Simulation summary

CsCl-type FeAl by RPBE => formation energy -0.28 eV per atom [observed: formation enthalpy -50 kJ/mol (thermochemical measurement)]
thortveitite-type Mn$_2$P$_2$O$_7$ by RPBE => formation energy -1.85 eV per atom
zircon DyVO$_4$ by PBE+D3 => lattice constant a 7.140 Å, lattice constant c 6.283 Å [observed: a = 7.12, c = 6.29 Å (powder XRD)]
LiH (Fm-3m, cubic) by LDA => elastic constant C33 102 GPa, elastic constant C44 51.6 GPa, elastic constant C66 51.6 GPa [observed: C44 42.4 GPa (single crystal, ultrasonic sound velocity)]